Calculated properties

In experiments on unstrained ZnO (P63mc), the volume is 11.80 Å³/atom (diffraction). GGA-PBEsol gives cubic ZnO [F-43m, No. 216] (+0.75% equibiaxial strain in (001)) an average volume per atom of 11.8 Å^3/atom.
In the lab, unstrained Na2PtH4 (I4/mmm) shows a volume of 13.49 Å³/atom (diffraction). PET-OMAD-S (machine-learned potential) gives Na2PtH4 [I4/mmm] (+2% biaxial strain in the (001) plane) an average volume per atom of 13.1 Å^3/atom.
PET-OMAD-S (machine-learned potential) predicts that CdHgS2 [Cm] has an average volume per atom of 25.0 Å^3/atom.
Measurements on unstrained MgCO3 (R-3c) find a volume of 9.30 Å³/atom (diffraction). GGA-PBEsol gives calcite-type MgCO3 (-0.5% equibiaxial strain in (0001)) an average volume per atom of 9.2 Å^3/atom.
rev-vdW-DF2 gives TaNbSi4 [P4/mmm] an average volume per atom of 14.7 Å^3/atom.
Measurements on K (Im-3m) find a volume of 71.77 Å³/atom (66 K, diffraction). PET-OMAD-S (machine-learned potential) gives bcc K an average volume per atom of 70.6 Å^3/atom.
r²SCAN predicts that trigonal Al3NP2 [P3m1, No. 156] (-0.8% equibiaxial strain in (11-20)) has an average volume per atom of 16.7 Å^3/atom.
Experiment gives unstrained RuGa (Pm-3m) a volume of 13.64 Å³/atom (diffraction). GGA-PBEsol gives B2 RuGa [Pm-3m] (+2% biaxial strain in the (110) plane) an average volume per atom of 13.7 Å^3/atom.
GGA-PBE predicts that NbRu2Ir [P4/mmm] has an average volume per atom of 14.9 Å^3/atom.
rev-vdW-DF2 predicts that tetragonal BNO4 [I-4, No. 82] has an average volume per atom of 8.1 Å^3/atom.
Experimentally, PbTiO3 (P4mm) at ambient pressure has a volume of 12.67 Å³/atom (158 K, diffraction). DFT-LDA predicts that tetragonal PbTiO3 [P4mm, No. 99] (external pressure of 5 GPa) has an average volume per atom of 11.6 Å^3/atom.
In experiments on LiHg (Pm-3m), the volume is 17.76 Å³/atom (diffraction). PBE+D3 predicts that CsCl-type LiHg [Pm-3m, No. 221] has an average volume per atom of 17.8 Å^3/atom.
Experimentally, unstrained BaO2 (I4/mmm) has a volume of 16.33 Å³/atom (diffraction). GGA-PBEsol gives tetragonal BaO2 (-1.2% equibiaxial strain in (001)) an average volume per atom of 15.7 Å^3/atom.
GGA-PBEsol predicts that tetragonal ordered Mg0.5Zn0.5O [I-42d, No. 122] has an average volume per atom of 11.9 Å^3/atom.
GGA-PBEsol gives tetragonal ordered Sc0.5Ga0.5N [P-4m2, No. 115] an average volume per atom of 12.8 Å^3/atom.
As measured, NiAl (Pm-3m) has a volume of 11.96 Å³/atom (diffraction). r²SCAN predicts that CsCl-type NiAl has an average volume per atom of 11.7 Å^3/atom.